DFT results

[PBE+D3(BJ)] Sb4SSe2Te3, neutral Se vacancy (3-fold site) in a sheet, 20-atom cell (remark: doubtful): E_vac − E_CBM = 4.1 eV
[RPBE+D3] BiSbSeTe2 (R3m, rhombohedral), sheet, 1 layer (remark: doubtful): E_vac − E_CBM = 4.7 eV
[DFT (PBEsol)] ordered Ga0.4Al0.6As (11-20) (Cm, monoclinic), 6.0 Å film: E_vac − E_CBM = 5.0 eV
[DFT (PBE)] LuTaO4 (lutetium orthotantalate) (Pc, monoclinic), (0 1 0) facet, 10.2 Å film: E_vac − E_CBM = 2.4 eV
[DFT (PBE)] wurtzite cadmium(II) selenide (10-10) (P63mc, hexagonal), 11.4 Å film: E_vac − E_CBM = 4.6 eV; vs lab value: CdSe (hexagonal, P63mc): electron affinity 4.95 eV
[DFT-LDA] 1T-HfS2 (P-3m1), sheet, 4 layers: E_vac − E_CBM = 5.6 eV
[PBE+D3(BJ)] monoclinic indium(II) selenide, sheet, 2 layers: E_vac − E_CBM = 4.0 eV; vs lab value: InSe (layered, R3m): electron affinity 4.45 eV (few layers)
[PBE+D3(BJ)] Sn3ZnO4 (Pmm2, orthorhombic), sheet, 2 layers (remark: doubtful): E_vac − E_CBM = 2.8 eV
[PBEsol+D3(BJ)] Sr2F3Cl (11-20) (R3m, rhombohedral), 8.3 Å film: E_vac − E_CBM = 0.6 eV
[PBE0@PBE] ordered In0.5Ga0.5S0.25Se0.75 (Cm, monoclinic), sheet, 1 layer (remark: doubtful): E_vac − E_CBM = 3.6 eV
[HSE06@PBE] ordered InSe0.5S0.5 (R3m, rhombohedral), sheet, 4 layers (remark: doubtful): E_vac − E_CBM = 5.0 eV
[DFT (PBEsol)] ordered Mg0.5Cd0.5S (11-20) (R3m, rhombohedral), 8.1 Å film: E_vac − E_CBM = 3.9 eV
[DFT (PBE)] vacancy-ordered double perovskite Rb2TeCl6 (Fm-3m), (111) surface, 6.1 Å film: E_vac − E_CBM = 3.5 eV
[r2SCAN+rVV10] delta-gallium monoselenide (P63mc, hexagonal), sheet, 1 layer: E_vac − E_CBM = 3.5 eV; vs lab value: GaSe (phase not stated): electron affinity 3.35 eV
[DFT (PBEsol)] CdTe (cadmium(II) telluride), (1 1 0) facet, 6.9 Å film: E_vac − E_CBM = 3.8 eV; vs lab value: CdTe (F-43m): electron affinity 4.28 eV
[DFT (PBEsol)] In3Ga2AlP6 (C2), (100) surface, 12.0 Å film: E_vac − E_CBM = 4.2 eV